At the WC level, Sn7Fe2La3 [Cmmm] shows a net magnetic moment of 0.21 μB/atom. At the PBEsol level, InB5P3As3 [Cm] shows a density of states within about 0.4 eV of the Fermi level of 0.119 states/eV per atom. According to PET-OMAD-S (machine-learned potential), WRh [Pmma] has a bulk modulus of 286 GPa. According to r2SCAN, Sn5SiC4 [R3m] (remark: doubtful: the k-mesh, or the interpolation on it, may be too coarse) has a density of states within about 0.2 eV of the Fermi level of 0.345 states/eV per atom. According to PET-OMat-S (machine-learned potential), Cu2Rh5Mn [I4/mmm] (+0.8% equibiaxial strain in (100)) has an energy relative to the unstrained cell of 1.317 meV/atom and a mean in-plane stress, positive in tension of 1.942 GPa. According to rev-vdW-DF2, FeCrSe2F2 [Pm] has a density of 5.079 g/cm³, a mean distance to the nearest neighbour of 2.204 Å, a lattice constant a of 5.370 Å, a lattice constant b of 3.278 Å, a lattice constant c of 5.643 Å and a β of the conventional cell of 90.11 °. At the PBEsol level, PbBPO5 [P3121] (+1.2% biaxial strain in the (10-10) plane) shows a calculated band gap of 4.32 eV. At the PBEsol level, Mo8Hf [I4/mmm] shows an elastic constant C33 of 451.7 GPa, an elastic constant C44 of 97.31 GPa, a Poisson's ratio (Hill average) of 0.304, a longitudinal speed of sound in a polycrystal of 6.040 km/s, a transverse speed of sound in a polycrystal of 3.206 km/s and an elastic Debye temperature of 425.1 K. At the LDA level, NiCu5V2 [P-4m2] shows a formation energy of 0.10 eV/atom. According to PBEsol, MgCo2BiO6 [R3] has a formation energy of -1.36 eV/atom. At the r²SCAN+SOC level, MnIr [P4/mmm] shows a calculated band gap of 0.00 eV. According to TASK, Mg2InSbO6 [R3] (+1% uniaxial strain along [0001]) has a calculated band gap of 4.01 eV. At the HSE06 level, In2Sn2Ag3Cu3 [Pm] shows a density of states within about 0.2 eV of the Fermi level of 0.295 states/eV per atom. At the PBEsol level, Cr2MoZn12 [I4/m] (on the lattice of Cr2MoAu12) shows a mean distance to the nearest neighbour of 2.696 Å and a mean distance from the Zn site to its 12 nearest neighbours of 2.879 Å. According to r2SCAN, Pd7Al [P-1] has a volume of 14.7 Å³/atom. According to rev-vdW-DF2, manganese(III) iodide (MnI3) [P63/mcm] (collinear uudd ordering) has a largest spin moment on one atom of 3.639 μB, an energy relative to the parallel start of 24.06 meV per Mn atom and a density of states within about 0.4 eV of the Fermi level of 0.713 states/eV per atom. According to PBEsol, Ba2LaTaO6 [C2/m] has a calculated band gap of 3.56 eV. According to r2SCAN, WSc6O12 [R-3] (under biaxial strain of +2.4% in the (0001) plane, other dimensions fixed) (remark: doubtful) has a hole mass (harmonic mean over directions) of 5.150 m_e. According to r2SCAN, Al4Zr2Y [I4/mmm] has a formation energy of -0.48 eV/atom. According to AM05+SOC, CoNb3 [P4/mmm] has a density of states within about 0.2 eV of the Fermi level of 0.897 states/eV per atom, a largest spin moment on one atom of 1.003 μB and a largest orbital moment on one atom, in size of 0.059 μB. At the PBEsol level, TiHf2SiO8 [Cmm2] (-2% equibiaxial strain in (001)) shows a lattice constant a of 6.349 Å, a lattice constant b of 6.400 Å, a lattice constant c of 6.124 Å, a density of 7.487 g/cm³, a mean distance to the nearest neighbour of 1.876 Å and a shortest distance from O to its first shell of neighbours of 1.792 Å. At the optB86b-vdW+U level, Mg2MnTeO6 [P1] (spins 120° spiral) shows a net magnetic moment of 0.00 μB/atom. According to PBEsol, Sb2Te3 [R-3c] (-1% uniaxial strain along [1-100]) has an energy relative to the unstrained cell of -1.286 meV/atom and a uniaxial stress, positive in tension of 0.307 GPa. At the PBEsol level, In3CuAg4 [P3m1] (+0.8% equibiaxial strain in (11-20)) shows a density of states within about 0.2 eV of the Fermi level of 0.275 states/eV per atom, an energy relative to the unstrained cell of 0.880 meV/atom and a mean in-plane stress, positive in tension of 1.020 GPa. At the BEEF-vdW level, Mg3RuPd2InGe2 [Amm2] shows a formation energy of -0.39 eV/atom. According to r2SCAN, MgSc3O [Cmmm] has a density of states within about 0.2 eV of the Fermi level of 0.570 states/eV per atom. According to r2SCAN, ZrHf2N2 [R3m] (at 2.5 GPa) has a volume of 13.9 Å³/atom. At the HSE06 level, NaCl3 [R-3m] (remark: doubtful) shows a hole mass (harmonic mean over directions) of 2.283 m_e. At the vdW-DF-cx level, In2NAs [R3m] (remark: doubtful) shows a mean Fermi velocity of 3.511 10⁵ m/s. In experiments on unstrained SiSe2 (phase not stated), the density is 3.665 g/cm³. At the HSE06+D3 level, SiSe2 [P-3m1] (-3% uniaxial strain along [11-20]) shows a lattice constant a of 3.448 Å, a lattice constant c of 6.277 Å, a density of 4.870 g/cm³, a mean distance to the nearest neighbour of 2.416 Å, a shortest distance from Se to its first shell of neighbours of 2.416 Å and a longest distance from Se to its first shell of neighbours of 2.460 Å. According to r²SCAN+D3(BJ), Ga2STe2 [C2/m] has a volume of 30.2 Å³/atom. As measured, C10H12N2O8S2 (P-1) has a volume of 10.53 Å³/atom (diffraction). At the HSE06+D3(BJ) level, C10H12N2O8S2 [P-1] shows a volume of 10.4 Å³/atom.